{"formula": "Mg3La2LuN3O3", "sg": "C2/m", "xc": "SevenNet-0 (machine-learned potential)", "formation energy [eV per atom]": -1.97}
{"formula": "HfNb2Si2C5", "sg": "R3m", "case": "-1.5% biaxial strain in the (0001) plane", "xc": "PBEsol", "density of states within about 0.2 eV of the Fermi level [states/eV per atom]": 0.384, "energy relative to the unstrained cell [meV/atom]": 6.825, "mean in-plane stress, positive in tension [GPa]": -5.688}
{"formula": "Au2InAsSe4", "sg": "I-4", "xc": "HSE12s", "theoretical smallest direct gap [eV]": 1.283}
{"formula": "CsReCl6", "sg": "R-3m", "case": "under 1 GPa pressure", "xc": "TASK", "density of states within about 0.2 eV of the Fermi level [states/eV per atom]": 0.572, "spin polarisation near the Fermi level [%]": 100, "largest spin moment on one atom [μB]": 1.923}
{"formula": "Ca3HfGeO7", "sg": "I4mm", "xc": "MACE-MPA-0 (machine-learned potential)", "remark": "without LO-TO splitting", "highest zone-center phonon [cm⁻¹]": 760}
{"formula": "Mo2VReS8", "sg": "Imm2", "case": "(010)-plane biaxial strain: +1.2%", "xc": "r²SCAN+D3(BJ)", "theoretical smallest direct gap [eV]": 1.010}
{"formula": "CoNiAs", "sg": "F-43m", "xc": "HSE06", "remark": "doubtful: it includes the strain energy of another functional's geometry", "energy relative to the P-62m structure [meV/atom]": 42.84}
{"formula": "BaCaAg2As2", "sg": "P-3m1", "case": "-1.5% axial strain in the [11-20] direction", "xc": "r²SCAN", "volume [Å³ per atom]": 24.7}
{"formula": "21H-SiC", "case": "(0001)-plane biaxial strain: +1%", "observed": "unstrained SiC (α, wurtzite, P63mc): electron mass 0.6 m_e", "xc": "HSE06", "electron effective mass [electron masses]": 0.45}
{"formula": "C3H5N9", "sg": "P-1", "case": "(001)-plane biaxial strain: +2%", "xc": "r²SCAN", "hole mass (harmonic mean over directions) [m_e]": 5.694}
{"formula": "Mg2HgZnTe4", "sg": "Pm", "xc": "r²SCAN", "electron effective mass [electron masses]": 0.10}
{"formula": "Ti2SiMoC4", "sg": "P3m1", "case": "(0001)-plane biaxial strain: -2%", "xc": "LDA", "density of states within about 0.4 eV of the Fermi level [states/eV per atom]": 0.380}
{"formula": "cubic NaNbO3", "observed": "band gap 3.29 eV (cubic perovskite)", "xc": "WC", "theoretical band gap [eV]": 1.65}
{"formula": "CaZnSiGeN4", "sg": "I-4", "case": "+2% (001) biaxial strain, out-of-plane dimension fixed", "xc": "rVV10", "theoretical band gap [eV]": 1.93}
{"formula": "CdPb5S2Se4", "sg": "P1", "xc": "mBJ", "theoretical band gap [eV]": 1.11}
{"formula": "Ti3MoSi4", "sg": "Pm", "case": "(001)-plane biaxial strain: -1.5%", "xc": "r²SCAN", "density of states within about 0.2 eV of the Fermi level [states/eV per atom]": 0.524, "energy relative to the unstrained cell [meV/atom]": 7.050, "mean in-plane stress, positive in tension [GPa]": -4.908}
{"formula": "C20H20S2", "sg": "P-1", "case": "under 1 GPa pressure", "xc": "HSE06+D3", "electron effective mass [electron masses]": 2.58}
{"formula": "Ga2Se2Te", "sg": "I4_1md", "xc": "GW (G0W0 from HSE06)", "theoretical smallest direct gap [eV]": 3.264}
{"formula": "Sc3PtAu2", "sg": "P4/mmm", "case": "at the lattice parameters of Sc3PtNi2", "xc": "PBEsol", "bulk modulus [GPa]": 227}
{"formula": "CTi2", "sg": "P-3m1", "xc": "HSE06", "bulk modulus [GPa]": 154}
{"formula": "RuPd3Ir2Si3", "sg": "Amm2", "xc": "rVV10", "theoretical band gap [eV]": 0.00}
{"formula": "Sc2Ti6N", "sg": "Fm-3m", "case": "+3% axial strain in the [001] direction", "xc": "PBEsol", "density of states within about 0.2 eV of the Fermi level [states/eV per atom]": 1.344, "energy relative to the unstrained cell [meV/atom]": 3.083, "uniaxial stress, positive in tension [GPa]": 1.838}
{"formula": "AlGaTe2", "sg": "Cm", "case": "+3% biaxial strain in the (001) plane", "xc": "rVV10", "volume [Å³ per atom]": 33.2}
{"formula": "NpSO5", "case": "two-dimensional structure, strained +2.4% along both in-plane axes", "xc": "HISS", "theoretical band gap [eV]": 4.11}
{"formula": "MgTe", "sg": "F-43m", "case": "-4.5% uniaxial strain along [111], other dimensions held", "observed": "unstrained MgTe (F-43m): band gap 3.67 eV (2 K)", "xc": "revPBE0", "theoretical smallest direct gap [eV]": 4.022, "median energy of the optical transitions [eV]": 6.636}
{"formula": "Y2AsPO6", "sg": "R3m", "xc": "r²SCAN+rVV10", "theoretical band gap [eV]": 3.86}
{"formula": "Ta2CoSi2", "sg": "P4/mbm", "xc": "HSE06", "remark": "doubtful: it includes the strain energy of another functional's geometry", "formation energy [eV per atom]": -0.43}
{"formula": "Xe", "sg": "Im-3m", "observed": "Xe (fcc, Fm-3m): density 3.78 g/cm³", "xc": "HSE06+D3", "density [g/cm³]": 2.983, "mean distance to the nearest neighbour [Å]": 4.562, "lattice constant a [Å]": 5.268, "shortest distance from Xe to another atom [Å]": 4.562}
{"formula": "MgAl2Nb6C3", "sg": "Cc", "xc": "r²SCAN", "formation energy [eV per atom]": -0.54}
{"formula": "Fe2Pd4SeS3", "sg": "Cm", "xc": "rMS-RPBEl", "remark": "doubtful: it includes the strain energy of another functional's geometry", "formation energy [eV per atom]": -0.17}
{"formula": "AuGeSb", "sg": "F-43m", "xc": "MS2", "volume [Å³ per atom]": 22.7}
{"formula": "LiNbO3-type MgTiO3", "case": "+2.25% axial strain in the [1-100] direction", "xc": "PBEsol", "hole mass (harmonic mean over directions) [m_e]": 1.971, "energy relative to the unstrained cell [meV/atom]": 3.693, "uniaxial stress, positive in tension [GPa]": 5.105}